Calculated properties

Crystal & Symmetry & Theory & Remark & Formation energy from the elements [eV atom⁻¹] & expt. \\
\hline
Ag$_2$AlBO$_4$ & I$\bar{4}$ & HSE06 hybrid DFT & - & -1.8 & - \\
AlAs$_5$Ga$_2$In$_2$ & I$\bar{4}$m2 & vdW-DF3-opt1 & doubtful: it includes the strain energy of another functional's geometry & -0.3 & - \\
MnNi$_3$Te$_4$ & P$\bar{4}$3m & MACE-MPA-0 (machine-learned potential) & not the ground state & -0.2 & - \\
Sr2AgPdNi7Au & P-6m2 & r2SCAN meta-GGA & - & 0.0 & - \\
LaTl5Te4 & C2/m & MACE-MPA-0 (machine-learned potential) & - & -0.6 & - \\
magnesium germanide & P$\bar{6}$2m & r²SCAN+SOC & - & -0.2 & Mg2Ge (Fm-3m): formation enthalpy -120 kJ/mol (most negative of the published measurements) \\
Ti2Ir2SiGe & Pmn21 & SevenNet-l3i5 (machine-learned potential) & - & -0.9 & - \\
Br$_6$Cs$_2$Mn & Fm$\bar{3}$m & HSE06 hybrid DFT & - & -1.4 & - \\
Cu$_3$In & I4/mmm & r²SCAN+SOC & doubtful: it includes the strain energy of another functional's geometry & 0.0 & - \\
CGe$_3$Si$_2$ & P3m1 & GAM & doubtful: it includes the strain energy of another functional's geometry & 0.5 & - \\
Cu$_4$In$_4$La$_3$ & I$\bar{4}$3m & PET-OMat-S (machine-learned potential) & - & -0.3 & - \\
SnNi2Se3 & P-3m1 & SevenNet-l3i5 (machine-learned potential) & - & -0.3 & - \\
AsP$_2$SbY$_4$ & Cmmm & DFT (PBEsol) & - & -1.5 & - \\
CsI$_6$In$_2$La & R3 & r2SCAN meta-GGA & - & -1.4 & - \\
calcium monophosphide & P$\bar{6}$2m & r²SCAN+D4 & - & -1.3 & - \\
In$_5$LaRh$_6$ & Cmmm & DFT (PBEsol) & - & -0.5 & - \\
CaGePd & P2$_1$/c & DFT (PBEsol) & - & -0.8 & - \\
BeHg$_3$STe$_3$ & Pm & r2SCAN meta-GGA & - & -0.2 & - \\
HSSc & P$\bar{6}$m2 & r²SCAN+D3(BJ)-ATM & - & -1.7 & - \\
Fe2AsPSe2 & P21 & MACE-MPA-0 (machine-learned potential) & - & -0.3 & - \\
Al$_5$P$_2$Sb$_3$ & Imm2 & DFT (PBEsol) & - & -0.3 & - \\
B$_2$Co$_3$Fe & Fmm2 & RPA@PBEsol & doubtful: it includes the strain energy of another functional's geometry & -0.2 & - \\
Ir5CoAl4 & P4/mmm & DFT (PBEsol) & - & -0.7 & - \\
GeIn$_2$S & I$\bar{4}$2d & r2SCAN meta-GGA & - & -0.3 & - \\